Calculations on the magnesium cadmium mercury telluride MgCd2Hg2Te5 (I-4m2) (uniaxial strain ε = -1% along [001]) with PBEsol yield a volume of 34.3 A^3/atom.
Calculations on simple cubic BaBiO3 with LDA yield a volume of 16.0 A^3/atom. In the lab, BaBiO3 (C2/m) shows a volume of 16.42 Å³/atom (diffraction).
With r2SCAN, we obtain for AcFeO6Cl (P312) a volume of 13.0 A^3/atom.
With LDA, we obtain for Zr2AuAl intermetallic (I4/mmm) a volume of 18.2 A^3/atom.
Calculations on Ba2Ga7Sn (P-4m2) with PBEsol yield a volume of 23.1 A^3/atom.
Calculations on WPd intermetallic (P4/nmm) with HISS yield a volume of 15.3 A^3/atom.
With EAM (force field), we obtain for Fe3Co4Pd intermetallic (Pm) ((001)-plane biaxial strain: +0.75%) a volume of 11.7 A^3/atom.
Calculations on the beryllium magnesium oxide BeMgO2 (I-42d) with HSE06 yield a volume of 9.0 A^3/atom.
Calculations on the platinum copper fluoride PtCuF4 (Immm) with WC yield a volume of 13.0 A^3/atom.
With r2SCAN+rVV10, we obtain for GeSn2Zn3O6 (P4mm) (at 2 GPa) a volume of 13.9 A^3/atom.
With PBE+U, we obtain for the sodium lithium manganese oxide Na3Li5MnO6 (Cmc21) a volume of 12.1 A^3/atom.
With r2SCAN, we obtain for Cu4Cl2IBr (I-4) a volume of 22.0 A^3/atom.
Calculations on PbHgSeTe (Pmm2) with PET-OMat-S (machine-learned potential) yield a volume of 38.9 A^3/atom.
With MACE-MPA-0 (machine-learned potential), we obtain for Y4SnSbS2 (P2/m) ((010)-plane biaxial strain: -0.8%) a volume of 25.3 A^3/atom.
Calculations on Fe4CoNi15 intermetallic (P4/mmm) (uniaxial strain ε = -3% along [110]) with r2SCAN yield a volume of 10.7 A^3/atom.
With r2SCAN, we obtain for MgHgMn2Te4 (R3m) (remark: not the ground state) a volume of 33.4 A^3/atom.
Calculations on Mo2RhCo intermetallic (P4/mmm) with r2SCAN+rVV10 yield a volume of 13.6 A^3/atom.
With PET-OMAD-S (machine-learned potential), we obtain for Mo5Al2C2N (R-3m) a volume of 12.3 A^3/atom.
Calculations on BaSrCrNbO6 (F-43m) (no spin) with GAM yield a volume of 12.9 A^3/atom.
With SevenNet-0 (machine-learned potential), we obtain for BaIrIn2 intermetallic (Cmcm) a volume of 26.9 A^3/atom. Measurements on it find a volume of 25.71 Å³/atom (diffraction).
Calculations on Pd2MnGa intermetallic (Fm-3m) (at 20 GPa) with PBEsol yield a volume of 12.9 A^3/atom.
With SevenNet-0 (machine-learned potential), we obtain for the sodium barium arsenide Na4BaAs2 (R-3m) ((10-10)-plane biaxial strain: +2%) a volume of 28.6 A^3/atom.
With MACE-MPA-0 (machine-learned potential), we obtain for Rb2PdO2 (Immm) a volume of 19.1 A^3/atom.
With r2SCAN-L, we obtain for Pd3Sn intermetallic (Fm-3m) a volume of 16.4 A^3/atom. Measurements on Pd3Sn (Pm-3m) find a volume of 15.61 Å³/atom (diffraction).